Simulation summary

When Y2Zr2S7 (C2/m) is calculated with PBEsol, the atomic volume is 27.6 Å^3/atom. We ran r2SCAN on MgHgCdSe3 (P3m1) and found that its atomic volume is 28.2 Å^3/atom. When In2Al4PSb5 (Cm) is calculated with PBEsol, the atomic volume is 29.4 Å^3/atom. We ran r2SCAN+rVV10 on Au2Cu3NiBi2 (Amm2) and found that its atomic volume is 17.2 Å^3/atom. When TaIrP (Pnma) is calculated with PBEsol, the atomic volume is 14.2 Å^3/atom. We ran r2SCAN on Y12AlSn3 (P4/mmm) and found that its atomic volume is 28.0 Å^3/atom. We ran HSE06 on InGa5Al2As8 (C2) and found that its atomic volume is 23.6 Å^3/atom. We ran AM05 on rock-salt SnSe (Fm-3m) (+1.5% biaxial strain in the (111) plane) and found that its atomic volume is 27.3 Å^3/atom. Experiment gives unstrained SnSe (Fm-3m) a volume of 27.27 Å³/atom (diffraction). When HgZnSSe (P3m1) is calculated with Stillinger-Weber (force field), the atomic volume is 24.0 Å^3/atom. When Mo2IrAg2Pt3 (Pmm2) (-3% uniaxial strain parallel to [001]) is calculated with r2SCAN, the atomic volume is 15.3 Å^3/atom. We ran PBEsol on Nb5Ir7 (Pmm2) (at 4 gigapascals) and found that its atomic volume is 15.1 Å^3/atom. When Y4Co3Pt (P4/mmm) is calculated with r2SCAN (remark: doubtful), the atomic volume is 20.0 Å^3/atom. We ran r2SCAN on Hf3TaSiGe (Aem2) and found that its atomic volume is 18.1 Å^3/atom. We ran HSE06 on Co7Ni2 (P-31m) and found that its atomic volume is 11.6 Å^3/atom. When Li3AcAs2 (P-3m1) is calculated with r2SCAN, the atomic volume is 20.5 Å^3/atom. We ran MACE-MPA-0+D3(BJ) (machine-learned potential) on Al6As5Sb (Pm) and found that its atomic volume is 23.5 Å^3/atom. We ran PBEsol on Bi4SnTe4 (C2/m) and found that its atomic volume is 33.9 Å^3/atom. When Co2Ga3 (P-3m1) (+2% uniaxial strain parallel to [0001]) is calculated with r2SCAN, the atomic volume is 13.5 Å^3/atom. When B2 NiMn (+0.5% isotropic strain within the (001) plane) is calculated with MACE-MPA-0 (machine-learned potential), the atomic volume is 12.7 Å^3/atom. Experiment gives unstrained NiMn (Pm-3m) a volume of 13.23 Å³/atom (diffraction). When Cu5Si (pentacopper silicide) (P-62m) is calculated with r2SCAN, the atomic volume is 11.6 Å^3/atom. We ran WC on AlB2-type tantalum diboride and found that its atomic volume is 9.1 Å^3/atom. Experiment gives it a volume of 8.93 Å³/atom (diffraction). We ran r2SCAN on FeCoMn (Pnma) (+1% uniaxial strain parallel to [010]) and found that its atomic volume is 10.1 Å^3/atom. We ran PBEsol on Pd3Cd7 (Im-3m) and found that its atomic volume is 20.1 Å^3/atom. When Sc8MnCu2 (C2/m) is calculated with MACE-MPA-0 (machine-learned potential), the atomic volume is 20.4 Å^3/atom. We ran r2SCAN on Cu3Au-type MnPt3 and found that its atomic volume is 15.0 Å^3/atom. As measured, MnPt3 (Pm-3m) has a volume of 14.80 Å³/atom (diffraction). We ran rVV10 on C6Al2Cl10N2S4 (P-1) (at 1.5 gigapascals) and found that its atomic volume is 20.0 Å^3/atom. In the lab, C6Al2Cl10N2S4 (P-1) at ambient pressure shows a volume of 22.63 Å³/atom (293 K, diffraction). When Rb3AlF6 (I4/mmm) is calculated with PBEsol, the atomic volume is 18.1 Å^3/atom. We ran HSE06 on Sr2CoGe (R3m) (+2% uniaxial strain parallel to [0001]) and found that its atomic volume is 31.2 Å^3/atom. We ran PBEsol on Pb4Sn2STe5 (P3m1) and found that its atomic volume is 31.2 Å^3/atom. When CS14 (R-3m) is calculated with rVV10, the atomic volume is 25.4 Å^3/atom. In the lab, it shows a volume of 25.30 Å³/atom (diffraction). When Sr2Cu2Al (R-3m) (-2.4% isotropic strain within the (0001) plane) is calculated with PBEsol, the atomic volume is 27.3 Å^3/atom. When fcc nickel is calculated with ADP (force field), the atomic volume is 10.9 Å^3/atom. When it is measured, the volume is 10.94 Å³/atom (293 K, diffraction).